Calculated properties

Calculations on TiNbCo2Pt2Al2 (Pmmm) (1/1 superlattice) with LDA (VWN) (remark: doubtful: the average over energy may be far from the value at the Fermi level itself, and can even change the other way) yield an electronic density of states near the Fermi level (within about 0.4 eV) of 1.007 states/eV per atom.
Calculations on LaGe2 (P6/mmm) with rSCAN yield an electronic density of states near the Fermi level (within about 0.4 eV) of 0.583 states/eV per atom.
Calculations on hcp Ni with PBEsol yield an electronic density of states near the Fermi level (within about 0.4 eV) of 1.631 states/eV per atom, a DOS spin polarization near EF of -72.23 % and a highest spin moment of any atom of 0.666 μ_B. As measured, Ni (Fm-3m) has an ordered moment of 0.6 μB (for Ni, reduced to saturation at 0 K).
With LDA, we obtain for LaPt2GeSi (P4/nmm) an electronic density of states near the Fermi level (within about 0.4 eV) of 0.519 states/eV per atom.